DFT results

CuScS2 (P3m1)
functional: r²SCAN
calculated density: 3.96 g/cm3
energy relative to the most stable decomposition products: -30 meV atom⁻¹
cohesion energy: 4.95 eV/atom

orthorhombic HoGaO<sub>3</sub> (Cmcm)
functional: r²SCAN
average volume per atom: 10.7 Å³/atom

tetragonal Sr(PF<sub>6</sub>)<sub>2</sub> (P-4m2)
functional: r2SCAN+rVV10
heat of formation: -3.15 eV/atom

SrHfO3 (Pnma)
functional: HSE
calculated VBM–CBM gap: 5.84 eV
measured: SrHfO3 (Pnma): band gap = 6.1 eV (film, spectroscopic ellipsometry)

tetragonal UCuAs<sub>2</sub> (P4/nmm)
functional: r²SCAN
heat of formation: -0.68 eV/atom

rhombohedral Ca<sub>2</sub>Pt<sub>3</sub>O<sub>8</sub> (R-3m)
functional: HSE
calculated VBM–CBM gap: 2.91 eV

monoclinic MgNiGe<sub>2</sub>O<sub>6</sub> (C2/c)
functional: r2SCAN+U
highest magnetic moment on any atom: 1.71 Bohr magnetons
μ_0M_s: 0.00 T
energy change from FM to the most stable non-FM ordering: -2 meV per magnetic atom

cubic ScNi<sub>5</sub> (F-43m)
functional: r²SCAN
highest magnetic moment on any atom: 0.86 Bohr magnetons
μ_0M_s: 0.36 T
spin polarization ratio at the Fermi energy (absolute value): 79 %
energy change from FM to the most stable non-FM ordering: 16 meV per magnetic atom

HgHfF6 (R-3)
functional: HSE
average volume per atom: 19.8 Å³/atom

orthorhombic Cs<sub>3</sub>NaSn<sub>4</sub> (Cmcm)
functional: GGA-PBE
calculated density: 3.69 g/cm3
energy relative to the most stable decomposition products: 34 meV atom⁻¹
cohesion energy: 2.27 eV/atom

orthorhombic Sr<sub>2</sub>Co<sub>2</sub>O<sub>5</sub> (Pmmm)
functional: r²SCAN
heat of formation: -2.06 eV/atom

CrB-type ScSi
functional: r²SCAN
bulk modulus: 107 GPa

hexagonal Eu<sub>2</sub>BeSi<sub>3</sub> (P6/mmm)
functional: r²SCAN
average volume per atom: 20.1 Å³/atom

monoclinic C<sub>4</sub>O<sub>2</sub>S<sub>4</sub> (P2<sub>1</sub>/c)
functional: r2SCAN+D4
average volume per atom: 16.6 Å³/atom
measured: volume = 17.27 Å³/atom (293 K, diffraction)

monoclinic Si<sub>4</sub>HBr (P2/m)
functional: optB86b-vdW
magnetic moment per atom: 0.00 μ_B/atom

tetragonal Cs<sub>2</sub>PdF<sub>5</sub> (P4/mmm)
functional: r²SCAN
calculated density: 4.41 g/cm3
energy relative to the most stable decomposition products: -8 meV atom⁻¹
cohesion energy: 3.61 eV/atom